DFT results

At the r2SCAN level, PtRaCl6 [R-3m, rhombohedral] (under biaxial strain of +1.5% in the (0001) plane) shows a volume of 27.3 Å³ per atom.
Experiment gives LaPO4 (P21/c) a volume of 12.66 Å³/atom (diffraction). According to MACE-MPA-0 (machine-learned potential), LaPO4 [I41/a] has a volume of 12.6 Å³ per atom.
Measurements on SF6 (C2/m) at ambient pressure find a volume of 12.64 Å³/atom (diffraction). At the HSE06+D3 level, bcc SF6 [Im-3m, cubic] (P = 6 GPa) (remark: doubtful: the pseudopotential, basis or grid may have caused an error) shows a volume of 11.1 Å³ per atom.
As measured, C11H12FIN4O3 (P1) at ambient pressure has a volume of 10.30 Å³/atom (293 K, diffraction). At the rVV10 level, C11H12FIN4O3 [P1, triclinic] (P = 1 GPa) shows a volume of 9.3 Å³ per atom.